When ordered Si<sub>0.5</sub>Ge<sub>0.5</sub> in No. 95 (+2.4% strain applied along the [001] axis) is calculated with HSEsol, the calculated band gap is 0.87 eV. Measurements on Si0.5Ge0.5 (alloy, amorphous) find an optical gap of 1.43 eV (film, hydrogenated a-Si,Ge:H, about 50 at.% Ge, magnetron sputtered, Tauc plot).
When Hf<sub>2</sub>CoPtGe<sub>2</sub> (hafnium cobalt platinum germanide) in No. 156 is calculated with HISS+SOC, the calculated band gap is 0.00 eV.
We ran PBEsol on SnSi6C in P3m1 (at 5 GPa) and found that its calculated band gap is 0.00 eV.
When Li<sub>2</sub>Ba<sub>2</sub>BiAs (lithium barium bismuth arsenide) in No. 187 is calculated with B1WC, the calculated band gap is 1.30 eV.
When Ag<sub>2</sub>GaBS<sub>4</sub> in No. 82 is calculated with HSE06, the calculated band gap is 2.85 eV.
When SrCaBiSbO<sub>6</sub> in No. 146 is calculated with PBEsol, the calculated band gap is 2.39 eV.
We ran optB88-vdW on ordered Mg<sub>0.5</sub>Zn<sub>0.5</sub>O in No. 123 (periodic 3/3 multilayer) and found that its calculated band gap is 1.93 eV. Experimentally, Mg0.5Zn0.5O (alloy) has a band gap of 4.5 eV (film).
When Y<sub>2</sub>RuZn<sub>2</sub> intermetallic in No. 139 (in the unit cell of Sc<sub>2</sub>RuZn<sub>2</sub>) is calculated with PBEsol, the calculated band gap is 0.00 eV.
When ZnSb2 in Pna21 is calculated with LDA, the calculated band gap is 0.63 eV.
When Y<sub>2</sub>SnC (yttrium tin carbide) in No. 166 is calculated with LDA (VWN), the calculated band gap is 0.00 eV.
We ran GW (G0W0@r2SCAN) on magnesium metasilicate (MgSiO<sub>3</sub>) in No. 72 (shear strain of +2.25% between the [001] and [010] directions) and found that its calculated band gap is 7.36 eV. When unstrained MgSiO3 (enstatite, Pbca) is measured, the band gap is 8.8 eV (300 K, normal-incidence specular reflectance).
When CdAgPO<sub>4</sub> in No. 82 is calculated with HSE06, the calculated band gap is 3.05 eV.
When InTaSe4 in P2/c is calculated with HISS+SOC (remark: doubtful), the calculated band gap is 0.46 eV.
When ordered CaAuAs<sub>0.5</sub>P<sub>0.5</sub> in No. 8 is calculated with AM05, the calculated band gap is 0.00 eV.
We ran LDA on ScAl<sub>4</sub>P<sub>5</sub> (scandium aluminum phosphide) in No. 82 (in the unit cell of ScAl<sub>4</sub>As<sub>5</sub>) and found that its calculated band gap is 1.75 eV.
When GaTaO4 in Cmmm (+3% uniaxial strain along [010]) is calculated with MS2, the calculated band gap is 2.29 eV. Experiment gives unstrained GaTaO4 (P2/c) a band gap of 4.61 eV (powder, diffuse reflectance).